Simulation summary

1. TiZrS4 (space group P-3m1): r2SCAN+rVV10 calculated smallest direct gap 0.493 eV
2. InAl4Sb5 (space group R3m), pressurized to 2 GPa: PBEsol calculated smallest direct gap 0.887 eV
3. SnS, 2D slab, under an in-plane biaxial strain of +1.5%: PBEsol calculated smallest direct gap 1.292 eV
4. HfO2 (space group Pca21): r²SCAN calculated smallest direct gap 5.173 eV [measured: HfO2 (monoclinic, P21/c): smallest direct gap = 5.61 eV (powder, 300 K, diffuse reflectance)]
5. Hf3SSe5 (space group R3), +1% (0001) biaxial strain, out-of-plane dimension fixed: SCAN calculated smallest direct gap 1.579 eV
6. zinc-blende InP: PBE0@PBE calculated smallest direct gap 2.138 eV [measured: band gap = 1.35 eV (cubic (-43m))]
7. Ag2HfWS6 (space group R3): r²SCAN calculated smallest direct gap 0.651 eV
8. TaNbO5 (space group P2/m): GLLB-SC calculated smallest direct gap 5.082 eV
9. lisitsynite (KBSi2O6), under uniaxial strain of +3% in the [001] direction: HSE06@PBE calculated smallest direct gap 7.323 eV
10. Y3TaO7 (space group Cmmm): PBE calculated smallest direct gap 3.426 eV
11. HfZr2SiO8 (space group I-4), pressurized to 20 GPa: GLLB-SC calculated smallest direct gap 7.561 eV
12. wurtzite AlP, pressurized to 1.5 GPa: GW (G0W0@LDA) calculated smallest direct gap 3.301 eV [measured: AlP (zincblende, F-43m) at ambient pressure: smallest direct gap = 3.62 eV (298 K)]
13. In2SeS, 2D slab, under an in-plane biaxial strain of -2%: PBEsol calculated smallest direct gap 1.788 eV
14. InGa3Al2As6 (space group P3m1), +1% (11-20) biaxial strain: HSE06@PBE calculated smallest direct gap 0.888 eV
15. Sc5AlN6 (space group R3): PBEsol (remark: doubtful) calculated smallest direct gap 1.555 eV
16. In3AlN4 (space group R3m), at the lattice parameters of In3GaN4: PBEsol (remark: doubtful: the gap is so narrow that the bands may be crossed or inverted) calculated smallest direct gap 0.048 eV